First-principles data

Hartree-Fock run on Al5C3N (P6_3mc), (0001) biaxial strain, ε = -2% finished: calculated smallest direct gap = 9.033 eV
HSE06 run on Sn2Mn2S3Te (Pm) finished: calculated smallest direct gap = 1.860 eV, largest spin moment on one atom = 4.409 μB
GGA-PBEsol run on Rh2AgIn (P4/mmm), with the lattice vectors of Rh2ZnIn finished: density of states within about 0.2 eV of the Fermi level = 1.061 states/eV per atom, mean Fermi velocity = 3.129 10⁵ m/s
HSE06 run on Ca2IrAgC (P4/mmm) finished: density of states within about 0.2 eV of the Fermi level = 0.332 states/eV per atom, shear modulus (Hill average) = 43.90 GPa, Young's modulus (Hill average) = 111.0 GPa, elastic constant C11 = 126.3 GPa, elastic constant C12 = 17.29 GPa, elastic constant C13 = 25.06 GPa
PET-OMat-S (machine-learned potential) run on ordered LiNaS0.5Te0.5 (P4mm) finished: volume = 23.3 Å³/atom
LDA run on ordered Cd0.8Zn0.2Se (R-3m) (remark: doubtful: it includes the strain energy of another functional's geometry) finished: formation energy = -0.42 eV/atom
HSE06 run on GaNbO4 (C2/m), (010) biaxial strain, ε = +1.5% finished: calculated smallest direct gap = 5.531 eV, energy relative to the unstrained cell = 5.140 meV/atom, mean in-plane stress, positive in tension = 4.281 GPa
r²SCAN run on Ta2TiW5 (Pmm2) finished: electron-phonon coupling constant λ = 0.890, electrons' mean free path at 300 K = 2.253 nm
HSE06 run on ZrW2N3 (Cm) finished: density of states within about 0.2 eV of the Fermi level = 0.257 states/eV per atom
GGA-PBEsol run on TaNi2Si2 (I4/mmm), at 10 GPa finished: volume = 12.1 Å³/atom
r²SCAN run on wurtzite BP, (10-10) biaxial strain, ε = +1.5% finished: volume = 12.0 Å³/atom [experimental value: unstrained BP (F-43m): volume 11.77 Å³/atom (diffraction)]
HSE06+D3 run on ordered GaTe0.5Se0.5 (R3m), (0001) biaxial strain, ε = -1.5% finished: calculated smallest direct gap = 1.757 eV, energy relative to the unstrained cell = 4.426 meV/atom, mean in-plane stress, positive in tension = -1.811 GPa [experimental value: GaTe0.5Se0.5 (alloy, monoclinic, C2/m): band gap 1.8 eV (nanostructure, photoluminescence)]
SOGGA run on AlB2-type CrB2 (P6/mmm), ε_biax = +2.25% in the (11-20) plane, all other strains zero finished: magnetic moment = 0.22 μB/atom
HSE12 run on ordered Ba0.5Sr0.5Zn2 (P6/mmm) finished: calculated band gap = 0.00 eV
GGA-PBEsol run on ordered Si2.5Ge0.5P4 (R-3m) finished: volume = 17.2 Å³/atom
r²SCAN run on Cd3SSe2 (I-4m2) finished: formation energy = -0.78 eV/atom
GGA-PBEsol run on ordered Mg0.2Zn0.8S0.8Te0.2 (R3m) finished: bulk modulus = 66 GPa
vdW-DF3-opt2 run on CoSi (C2/m) finished: density of states within about 0.2 eV of the Fermi level = 0.734 states/eV per atom, mean Fermi velocity = 3.516 10⁵ m/s
HSE06 run on MgCN2 (P6_3/mmc), under +0.75% shear between [1-100] and [11-20] finished: calculated smallest direct gap = 5.343 eV
MACE-MPA-0 (machine-learned potential) run on HgTiO3 (R-3) finished: highest zone-centre vibration of the computed cell = 624.9 cm⁻¹
PET-OMat-S (machine-learned potential) run on RbReCl6 (R-3) finished: shear modulus (Hill average) = 2.13 GPa, Young's modulus (Hill average) = 5.80 GPa, elastic constant C11 = 7.60 GPa, elastic constant C12 = 5.11 GPa, elastic constant C13 = 5.85 GPa, elastic constant C33 = 20.87 GPa
DD-RSH-CAM run on ordered Zr0.5Ti0.5S3 (Pm), under +1.8% shear between [010] and [001] finished: calculated smallest direct gap = 1.675 eV
PET-OMat-S (machine-learned potential) run on CdBe4S2Se3 (Imm2), -1.5% uniaxial strain along [010] finished: energy relative to the unstrained cell = 1.496 meV/atom, uniaxial stress, positive in tension = -1.779 GPa
HISS run on ordered In0.2Ga0.8P0.8Sb0.2 (R3m), with the lattice vectors of InGa4As4Sb finished: calculated band gap = 0.00 eV